Calculated properties

Co4GaSe8 (F-43m), (001) surface, 10.0 Å film by PBEsol → γ_surf 0.34 J m-2
TiCu₇Al₅ (C2) by TM → D(E) averaged from about 0.4 eV below to about 0.4 eV above EF 0.366 states/eV per atom
(010) In₃BAs₂Sb₂ surface (Cm), 10.5 Å film by r2SCAN → conduction band minimum below the vacuum level 4.03 eV
Ta₄Ga₂N (Pbam), V_N×, 28-atom cell by r2SCAN+SOC → D(E) averaged from about 0.4 eV below to about 0.4 eV above EF 0.459 states/eV per atom
SrGeV2O8 (C2/m), (100) surface, 12.6 Å film by TPSS (remark: doubtful: it includes the strain energy of another functional's geometry) → γ_surf 1.71 J m-2
CaGe₂O₅ (P-1), B_Ge (site 1 of 3), 1 in 8 by LDA → total spin moment per cell 1 μB, highest spin magnetic moment among all atomic sites 0.512 μB
Cs₃AuO (P6₃/mmc) by r2SCAN → lattice parameter a 7.864 angstrom, lattice parameter c 7.095 angstrom, ρ 5.346 g cm⁻³, mean NN distance 3.035 angstrom, minimum interatomic distance 2.810 angstrom [experiment: a = 7.83 Å (X-ray diffraction)]
TaNbNi (Fddd) by HSE06 (remark: doubtful: it includes the strain energy of another functional's geometry) → formation energy per atom -0.15 eV atom⁻¹